With GGA-PBEsol, we obtain for CuCoTa2 (space group P4/mmm, #123) a density of states within about 0.2 eV of the Fermi level of 1.050 states/eV per atom and a mean Fermi velocity of 3.356 10⁵ m/s.

With LDA+U, we obtain for TiBrCl (space group Imma, #74) a largest spin moment on one atom of 1.649 μB.

With GGA-PBE, we obtain for Sc2LuLaO6 (space group P-3m1, #164) a hole mass (harmonic mean over directions) of 1.890 m_e.

With PET-OMat-S (machine-learned potential), we obtain for NiMgO2 (space group C2/m, #12) (+1.5% biaxial strain in the (001) plane) a volume of 9.7 Å³ per atom.

Calculations on GaCuI4 (space group P2/m, #10) (at 3 GPa) with r2SCAN+D3(BJ) yield a volume of 28.1 Å³ per atom. In experiments on GaCuI4 (I-4) at ambient pressure, the volume is 35.91 Å³/atom (diffraction).

Calculations on MoLaKO4 (space group P4/nmm, #129) with GGA-PBEsol yield an elastic constant C13 of 57.76 GPa, an elastic constant C33 of 148.8 GPa, an elastic constant C44 of 30.95 GPa, a largest spin moment on one atom of 0.414 μB, a Poisson's ratio (Hill average) of 0.306 and a longitudinal speed of sound in a polycrystal of 5.322 km/s.

Calculations on ZnGePAs (space group R3m, #160) (+2% biaxial strain in the (0001) plane) with GGA-PBE yield a density of states within about 0.2 eV of the Fermi level of 0.228 states/eV per atom, a mean Fermi velocity of 4.097 10⁵ m/s, an energy relative to the unstrained cell of 7.301 meV/atom and a mean in-plane stress, positive in tension of 2.637 GPa.

Calculations on ordered In0.5Ga0.5N (space group P3m1, #156) (-0.75% biaxial strain in the (0001) plane) with PET-OMAD-S (machine-learned potential) yield a volume of 13.3 Å³ per atom.

Calculations on PbGaV6 (space group Pm-3, #200) with PET-OMat-S (machine-learned potential) yield a volume of 14.9 Å³ per atom.

Calculations on SnSSe (space group P2/m, #10) with PBE+D3(BJ) yield a shortest distance from S to its first shell of neighbours of 2.603 Å and a longest distance from S to its first shell of neighbours of 2.609 Å.

With DFT-LDA, we obtain for HfSSe (space group P2/m, #10) (+3% biaxial strain in the (100) plane, other dimensions held) a calculated smallest direct gap of 0.603 eV.

With PBE0@PBE, we obtain for yttrium tantalate (space group P-4m2, #115) (at 4 GPa) a calculated band gap of 5.07 eV. In experiments on YTaO4 (phase not stated) at ambient pressure, the optical gap is 5.2 eV (luminescence excitation spectrum).

Calculations on MgBa2B6O12 (space group R-3, #148) with GLLB-SC yield a mean electron effective mass of 0.54 electron masses.

With EAM (force field), we obtain for TiMo6Al (space group Pm-3) (+1.5% uniaxial strain along [111]) an energy relative to the unstrained cell of 2.697 meV/atom and a uniaxial stress, positive in tension of 3.536 GPa.

With GGA-PBE, we obtain for Sn5Sb (space group Cm, #8) (+2.25% shear strain between [010] and [100]) a mean distance to the nearest neighbour of 3.075 Å, a shortest distance from Sn to its first shell of neighbours of 3.062 Å and a longest distance from Sn to its first shell of neighbours of 3.248 Å.

Calculations on InAc3 (space group P63/mmc, #194) with r²SCAN yield a formation energy of -0.26 eV per atom.

With WC, we obtain for Pt3Ti3GeSi2 (space group P-62m, #189) (remark: doubtful: it includes the strain energy of another functional's geometry) a formation energy of -0.92 eV per atom.

With r2SCAN+D3(BJ), we obtain for AlB3N4 (space group Imm2, #44) (at 3 GPa) a mean electron effective mass of 0.56 electron masses.

Calculations on cubic zirconium monocarbide (at 20 GPa) with AM05 yield a density of states within about 0.2 eV of the Fermi level of 0.146 states/eV per atom, a Drude plasma energy (mean over directions) of 3.370 eV and a resistivity times mean free path, ρλ (mean over directions) of 28.25 10⁻¹⁶ Ω m².

With DFT-LDA, we obtain for CdO (space group P42/mnm) a shear modulus (Hill average) of 12.55 GPa, a Young's modulus (Hill average) of 36.13 GPa, an elastic constant C11 of 98.89 GPa, an elastic constant C12 of 89.76 GPa, an elastic constant C13 of 111.2 GPa and an elastic constant C33 of 175.8 GPa.

Calculations on Sn2GeSi (space group R3m) (at 1.5 GPa) with GGA-PBEsol yield a lattice constant a of 4.244 Å, a lattice constant c of 20.76 Å, a density of 5.203 g/cm³, a mean distance to the nearest neighbour of 2.490 Å, a shortest distance from Si to its first shell of neighbours of 2.381 Å and a longest distance from Si to its first shell of neighbours of 2.589 Å.

Calculations on TaMnB4 (space group R3m) (+2% biaxial strain in the (0001) plane) with GGA-PBEsol yield a volume of 8.9 Å³ per atom.

With revTPSS, we obtain for ordered Sn1.5Si1.5N4 (space group Pm, #6) (+2.4% biaxial strain in the (010) plane, other dimensions held) (remark: doubtful) a hole mass (harmonic mean over directions) of 1.921 m_e.

With MS2, we obtain for a sheet of SnGeO2 an ionization potential of 5.84 eV.

Calculations on NiPdSi2 (space group Pmn21, #31) (+0.5% uniaxial strain along [001]) with GGA-PBEsol yield a volume of 13.3 Å³ per atom.

Calculations on ilmenite-type manganese(II) titanate with MS2 yield a net magnetic moment of 0.00 μB per atom.

With BLYP, we obtain for Mn2SeTe (space group P-6m2) (-1% biaxial strain in the (11-20) plane) a net magnetic moment of 0.00 μB per atom.

Calculations on silver indium telluride (space group R-3m, #166) with SevenNet-l3i5 (machine-learned potential) yield a formation energy of -0.19 eV per atom. Experiment gives AgInTe2 (I-42d) a formation enthalpy of -115.1 kJ/mol (powder, 298 K, solid-state EMF at 420-489 K).

Calculations on orthorhombic perovskite cadmium metastannate with PBE0@PBE yield a calculated smallest direct gap of 2.853 eV. When CdSnO3 (Pnma) is measured, the band gap is 3.0 eV (powder).

Calculations on R8 Si (space group R-3) (+2% biaxial strain in the (0001) plane) with GGA-PBE yield a calculated band gap of 0.00 eV. Experimentally, unstrained Si (cubic, Fd-3m) has a band gap of 1.11 eV.

With GGA-PBEsol, we obtain for magnesium germanium nitride (space group R-3m, #166) a mean electron effective mass of 0.39 electron masses.

With GGA-PBEsol, we obtain for Nb5N6 (space group P63/mcm, #193) (+3% biaxial strain in the (0001) plane) a volume of 11.3 Å³ per atom. Experiment gives unstrained Nb5N6 (P63/mcm) a volume of 11.02 Å³/atom (diffraction).